DFT results

orthorhombic ScPdAg intermetallic (Cmcm, no. 63), neutral V_Sc defect, supercell of 36 atoms by MS-B86bl → electronic density of states near the Fermi level (within about 0.4 eV) 0.456 states/eV per atom
tetragonal CaRu2C2 (calcium ruthenium carbide) (I4/mmm, no. 139) by TM (remark: doubtful: it includes the strain energy of another functional's geometry) → heat of formation 0.1 eV/atom
hexagonal Zr2Cr3Si (zirconium chromium silicide) (P63/mmc, no. 194), Mn_Cr defect, site fraction 1/18 by r²SCAN → unit cell dimension a 4.963 Å, lattice parameter c 8.357 Å, average distance from the impurity site to the 6 nearest atoms 2.503 Å, per-atom volume change ΔV/V_0 -0.249 %
orthorhombic CaZrO3 (calcium zirconium oxide) (Cmcm, no. 63), (010) face, 10.3 Å thick layer by HISS → computed electronic band gap 3.3 eV
tetragonal Ga2NP (P-4m2, no. 115), neutral V_P defect, 32-atom supercell, referenced to the pure elements by GGA-PBEsol → ΔE_f 2.2 eV
orthorhombic LuScO3 (lutetium scandium oxide) (Pnma, no. 62), (100) face, 8.4 Å thick layer by HSE → computed smallest direct gap 4.446 eV
monoclinic CsThS2F (010) (P21/m, no. 11), 10.4 Å thick layer by r²SCAN → computed smallest direct gap 2.405 eV
monoclinic In2Se2S3 (C2/m, no. 12) by rev-vdW-DF2 → V/N 25 Å³ per atom
trigonal SrH2S2 (P-3m1, no. 164), neutral V_Sr defect, supercell of 45 atoms by r2SCAN+D3(BJ) → computed maximum gap around the Fermi energy 3.844 eV, computed E_gap (HOMO-LUMO) 0.000 eV
Pd8Te7Cl (Pmm2), middle pair by r²SCAN → d_min(Cl–Cl) 4.110 Å
CaTi2O4-type MgAl2O4, W_Mg defect, site fraction 1/6 by GGA-PBEsol → net spin magnetic moment per cell 2 μ_B, max. atomic spin moment m_s 1.050 μ_B
tetragonal Ni5Ga2Sb (nickel gallium antimonide) (I4/mmm, no. 139), (100) face, 5.6 Å thick layer by HSE → vacuum work function 4.6 eV
Pt2Pd3Cu (P4/mmm) by HSEsol → electronic density of states near the Fermi level (within about 0.2 eV) 0.895 states/eV per atom
monoclinic LiAs (lithium arsenide) (P21/c, no. 14), (100) face, 10.2 Å thick layer by HSE → computed electronic band gap 1.4 eV
monoclinic RuCoSi2 (ruthenium cobalt silicide) (P21, no. 4), (100) face, 9.1 Å thick layer by r²SCAN (remark: doubtful) → vacuum work function 4.4 eV
trigonal PdNi2InSb (palladium nickel indium antimonide) (P3m1, no. 156), (11-20) face, 8.4 Å thick layer by HSE (remark: doubtful: it includes the strain energy of another functional's geometry) → surface energy γ 1.1 J m⁻²
triclinic MgSc3N (magnesium scandium nitride) (P1, no. 1), O_N defect (site 2 of 2), site fraction 1/6 by OFR2 → electronic density of states near the Fermi level (within about 0.4 eV) 0.921 states/eV per atom
CoCl3 (cobalt chloride), neutral V_Co defect in a sheet, 32-atom host supercell, Cl-rich regime by GGA-PBEsol → ΔE_f 1.4 eV
V6MnCo (P4/mmm) by GGA-PBEsol → electronic density of states near the Fermi level (within about 0.4 eV) 0.857 states/eV per atom
ZnO (zinc oxide) by GGA-PBEsol → unit cell dimension a 3.230 Å, lattice parameter c 5.214 Å; vs lab value: a = 3.249, c = 5.207 Å (wurtzite, 300 K)
tetragonal LaCoPdP2 (lanthanum cobalt palladium phosphide) (P4/nmm, no. 129), (110) face, 8.2 Å thick layer by GGA-PBEsol → electronic density of states near the Fermi level (within about 0.2 eV) 0.646 states/eV per atom
Ca4MgTe5 (R-3m), (11-20) surface, 4.4 Å film by PET-MAD-S 1.6 (machine-learned potential) → surface energy γ 0.5 J m⁻²
Mg2TeS (Cmmm) by HSE → avg. distance from S to its 4 NNs 2.470 Å
orthorhombic IrF4 (iridium fluoride) (Fdd2, no. 43) by PET-OMat-S (machine-learned potential) → V/N 14 Å³ per atom
monoclinic Sc6GeTe5 (010) (C2/m, no. 12), 6.1 Å thick layer by HSE (remark: doubtful: it includes the strain energy of another functional's geometry) → surface energy γ 0.6 J m⁻²
tetragonal Nb5Se4 (niobium selenide) (I4/m, no. 87), (101) face, 12.9 Å thick layer by HSEsol → computed electronic band gap 0.0 eV; vs lab value: bulk Nb5Se4 (I4/m): band gap 0 eV (a metal, no gap)
GeO2 (Cc), (010) surface, 13.4 Å film by mTASK (remark: doubtful: the cells may differ in a second way, such as a distortion that only some of them made, so their differences needn't come from the stated change) → CBM depth below vacuum 3.5 eV
tetragonal Ti4Nb4Rh intermetallic (I4/mmm, no. 139), (100) face, 9.6 Å thick layer by HSE → computed electronic band gap 0.0 eV
rhombohedral RbTbS2 (rubidium terbium sulfide) (R-3m, no. 166), Cs_Rb defect, site fraction 1/7 by GGA-PBEsol → unit cell dimension a 4.042 Å, lattice parameter c 22.82 Å, average distance from the impurity site to the 6 nearest atoms 3.335 Å, per-atom volume change ΔV/V_0 0.976 %
Sc5Si2Te2, slab model of the (001) surface, slab thickness of about 11 Å, indexed in the ordered cell, Sc atoms nearest the surface replaced with Ga by r²SCAN → electronic density of states near the Fermi level (within about 0.2 eV) 0.695 states/eV per atom
tetragonal SrCaAg intermetallic (I4mm, no. 107), (100) face, 5.7 Å thick layer by GGA-PBEsol → electronic density of states near the Fermi level (within about 0.2 eV) 0.849 states/eV per atom
HgZn2S3 (mercury zinc sulfide), slab model of the (11-20) surface, approximately 8 Å thick, indexed in the unit cell of the ordered structure by GGA-PBEsol → IP 5.9 eV